Computed values

crystal; symmetry; case; method; remark; result; measured
CdPbC4N4S4; C2; -; DFT-HSE06; -; formation energy 0.13 eV/atom; -
potassium sodium barium bromide (KNaBa2Br6); R3; -; PBEsol+D3(BJ); doubtful: it includes the strain energy of another functional's geometry; formation energy -2.19 eV/atom; -
beta-zirconium monosilicide; Cmcm; -; DFT-HSE06; doubtful: it includes the strain energy of another functional's geometry; formation energy -1.03 eV/atom; ZrSi (FeB type, Pnma): formation enthalpy -37 kcal/mol (298 K)
Al5As4Sb; I-4; -1.6% uniaxial deformation along [001]; GFN1-xTB (tight binding); -; "energy relative to the unstrained cell 0.750 meV/atom; uniaxial stress, positive in tension -0.654 GPa"; -
ZnHg3S3Te; Pmn21; -; PET-OMat-S+D3(BJ) (machine-learned potential); without LO-TO splitting; highest zone-center phonon frequency 298 cm-1; -
Li3SbSe4; I-42m; cell parameters taken from Li3SbS4; B1WC; -; calculated smallest direct gap 2.520 eV; -
Rh2CuIn3; Cmmm; -; PET-OMat-S (machine-learned potential); -; lowest optical phonon at the zone centre (negative if imaginary) -39.23 cm⁻¹; -
B5N4P; I-4; -; DFT-PBEsol; -; "transverse speed of sound in a polycrystal 9.295 km/s; elastic Debye temperature 1593 K"; -
InAlSn2 intermetallic; P4/mmm; -; PET-OMAD-S (machine-learned potential); doubtful: it relaxed to a cell whose proportions differ from the given one's by over 8%; bulk modulus 52 GPa; -
Rh3Al5; Cmm2; -; DFT-PBEsol; -; volume 14.1 Å³/atom; -
CsRbHCl; R3m; -; WC; -; calculated smallest direct gap 3.465 eV; -
Be4SO3; Cm; -; DFT-PBEsol; -; mean electron effective mass 0.52 m_e; -
CaLuNi2As2; P-3m1; -; PET-OMat-S (machine-learned potential); without LO-TO splitting; highest zone-center phonon frequency 268 cm-1; -
dilithium peroxide; C2/m; P = 3 GPa; DFT-PBEsol; -; "lowest optical phonon at the zone centre (negative if imaginary) 200.1 cm⁻¹; mean lattice thermal conductivity at 300 K 13.80 W/(m K); mean lattice thermal conductivity at 300 K with a single isotope of each element 13.93 W/(m K)"; -
Ga5N4P; Imm2; -; DFT-r2SCAN; -; formation energy -0.48 eV/atom; -
Be4IrGa; F-43m; -; DFT-PBEsol; without LO-TO splitting; highest zone-center phonon frequency 791 cm-1; -
Sr6SnPbNF; F-43m; -; evGW0@r²SCAN; -; calculated band gap 0.54 eV; -
Ba4MgCd; P4/mmm; -; SevenNet-0 (machine-learned potential); -; bulk modulus 13 GPa; -
MnRhPtSn; F-43m; -; rSCAN; -; net magnetic moment 1.17 μB/atom; -
copper silicide (Cu3Si2); R-3m; -; SevenNet-l3i5 (machine-learned potential); without LO-TO splitting; highest zone-center phonon frequency 365 cm-1; -
MnAuGa intermetallic; P63/mmc; -; PET-OMat-S (machine-learned potential); -; "shear modulus (Hill average) 29.61 GPa; Young's modulus (Hill average) 80.58 GPa; elastic constant C11 167.6 GPa; elastic constant C12 109.6 GPa; elastic constant C13 53.16 GPa; elastic constant C33 128.6 GPa"; -
molybdenum vanadium silicide (Mo3VSi4); Pmmm; -; DFT-PBEsol; -; lowest optical phonon at the zone centre (negative if imaginary) -132.5 cm⁻¹; -
tantalum vanadium silicide (TaV2Si6); C222; cell parameters taken from TaNb2Si6; DFT-PBEsol; -; density of states within about 0.2 eV of the Fermi level 0.523 states/eV per atom; -
carborundum; P3m1; -; Vashishta (force field); -; volume 10.3 Å³/atom; SiC (51-layer polytype, R3m): volume 10.34 Å³/atom (diffraction)
TiTaWAg intermetallic; P4mm; cell parameters taken from TiTaWRu; vdW-DF2; -; "density of states within about 0.2 eV of the Fermi level 1.052 states/eV per atom; mean Fermi velocity 3.187 10⁵ m/s; Drude plasma energy (mean over directions) 4.614 eV; Drude plasma energy (in the basal plane) 4.335 eV; Drude plasma energy (along c) 5.127 eV; resistivity times mean free path, ρλ (mean over directions) 8.850 10⁻¹⁶ Ω m²"; -
Hf4ZnC2S; P-6m2; -; DFT-r2SCAN; -; "density 11.10 g/cm³; mean distance to the nearest neighbour 2.408 Å; lattice constant a 3.321 Å; lattice constant c 13.08 Å; mean distance from the C site to its 6 nearest neighbours 2.278 Å"; -
MgYIr2In2 intermetallic; P-3m1; -; BLYP; -; density of states within about 0.2 eV of the Fermi level 0.428 states/eV per atom; -
TiTa2CN2; P3m1; cell parameters taken from TiW2CN2; DFT-r2SCAN; -; "density of states within about 0.2 eV of the Fermi level 0.412 states/eV per atom; spin polarisation near the Fermi level 22.45 %; largest spin moment on one atom 0.384 μB"; -
lutetium aluminum tin oxide (Lu2AlSn3O6); C2/m; -; HISS; -; calculated band gap 0.00 eV; -
lithium magnesium cadmium phosphide (Li2MgCdP2); P-4m2; -; DFT-PBEsol; -; volume 18.0 Å³/atom; -
Mg2Y intermetallic; I4/mmm; -; DFT-HSE06; -; "elastic constant C13 35.60 GPa; elastic constant C33 50.16 GPa; elastic constant C44 43.61 GPa; Poisson's ratio (Hill average) 0.252; longitudinal speed of sound in a polycrystal 4.943 km/s; transverse speed of sound in a polycrystal 2.845 km/s"; -
iridium dioxide; P42/mnm; (110) biaxial strain, ε = -3.6%; mBEEF; -; density of states within about 0.2 eV of the Fermi level 0.444 states/eV per atom; -